At the hybrid DFT (HSE06) level, VRuCoPd (space group Pmmm) shows a ΔEf of 0.05 eV/atom. According to SevenNet-l3i5 (machine-learned potential), titanite-type CaSi2O5 (space group C2/c) has a ΔEf of -2.84 eV/atom. Experiment gives CaSi2O5 (P-1) a formation enthalpy of -2483 kJ/mol (by high-temperature oxide melt calorimetry). At the DFT (LDA) level, AuGe4 (space group Ccce) shows a ΔEf of 0.09 eV/atom. At the MACE-MPA-0 (machine-learned potential) level, LiLuPdGe (space group F-43m) shows a ΔEf of -0.73 eV/atom. At the DFT (r2SCAN) level, Ni2PdCuSn4 (space group P-3m1) shows a ΔEf of -0.22 eV/atom. According to AM05, Sc6Se5 (space group C2/m) (remark: doubtful: it includes the strain energy of another functional's geometry) has a ΔEf of -1.46 eV/atom. According to rVV10, C6H6Cl2N2O (space group P-1) has a ΔEf of -0.27 eV/atom. At the DFT (PBEsol) level, Sn5Ge3Si4 (space group P3m1) shows a ΔEf of 0.14 eV/atom. At the optB88-vdW level, AsS (space group P-3m1) (remark: doubtful: it includes the strain energy of another functional's geometry) shows a ΔEf of -0.17 eV/atom. When AsS (realgar (β)) is measured, the formation enthalpy is -33.6 kJ/mol (298 K). At the PET-MAD-S 1.6 (machine-learned potential) level, Rb2GeBr3Cl2I (space group Cm) (Cm order with 50% unlike pairs) shows a ΔEf of -1.40 eV/atom. At the AM05 level, V3Ru2 (space group P4/mmm) (remark: doubtful: it includes the strain energy of another functional's geometry) shows a ΔEf of -0.25 eV/atom. At the DFT (PBEsol) level, K2CdGe (space group Cmcm) shows a ΔEf of -0.13 eV/atom. At the hybrid DFT (HSE06) level, 14H-SiC (space group P3m1) shows a ΔEf of -0.31 eV/atom. Experiment gives SiC (phase not stated) a formation enthalpy of -65.3 kJ/mol, or -0.338 eV/atom (298 K). According to rev-vdW-DF2, ZrMo2Se8 (space group C2/m) has a ΔEf of -0.35 eV/atom. At the PBEsol+D3 level, C18H16S2 (space group P21/c) (remark: doubtful: it includes the strain energy of another functional's geometry) shows a ΔEf of -0.05 eV/atom. According to DFT (PBEsol), Ag2HgSnS3Se (space group Pc) has a ΔEf of -0.16 eV/atom. According to MACE-MPA-0 (machine-learned potential), Ti3NO2 (space group P-3m1) has a ΔEf of -2.31 eV/atom. According to SCAN, hexagonal TiB2 has a ΔEf of -1.09 eV/atom. As measured, it has a formation enthalpy of -328 kJ/mol (298 K, calorimetry). At the vdW-DF-cx level, Ga2AlN2Sb (space group P63mc) (remark: doubtful: it includes the strain energy of another functional's geometry) shows a ΔEf of -0.36 eV/atom. According to DFT (PBEsol), In4BAs4Sb (space group R3m) has a ΔEf of 0.11 eV/atom. At the hybrid DFT (HSE06) level, VIr2 (space group Cmcm) (remark: doubtful: it includes the strain energy of another functional's geometry) shows a ΔEf of -0.49 eV/atom. According to hybrid DFT (HSE06), K2RuO2F4 (space group C2/m) has a ΔEf of -2.00 eV/atom. According to DFT (PBEsol), Sr2AlTaO6 (space group P4/mmm) (started as P4/mmm (form 1)) has a ΔEf of -3.10 eV/atom. According to DFT (r2SCAN), Sc2GeS4 (space group Fd-3m) has a ΔEf of -1.58 eV/atom. At the DFT (r2SCAN) level, SbSO (space group I4/mmm) shows a ΔEf of -0.76 eV/atom. At the r²SCAN+D3(BJ) level, NbW3S7Te (space group P3m1) shows a ΔEf of -0.92 eV/atom. According to PBEsol+D3(BJ), ordered Cd0.125Hg0.125Zn0.75Te (space group Cm) (remark: doubtful: it includes the strain energy of another functional's geometry) has a ΔEf of -0.14 eV/atom. According to PET-OMat-S (machine-learned potential), KTmS2 (space group R-3m) has a ΔEf of -1.89 eV/atom. At the DFT (PBEsol) level, Rb2CsNbO4 (space group Aem2) shows a ΔEf of -2.19 eV/atom. According to DFT (PBEsol), Cd2Sn2HgTe5 (space group P-1) (P-1 order with 44% unlike pairs) has a ΔEf of -0.25 eV/atom. According to vdW-DF-cx, CrB (space group P63/mmc) has a ΔEf of 0.02 eV/atom. In experiments on CrB (orthorhombic, Cmcm), the formation enthalpy is -75.4 kJ/mol. According to PET-OMat-S (machine-learned potential), URe2 (space group Fd-3m) has a ΔEf of 0.04 eV/atom.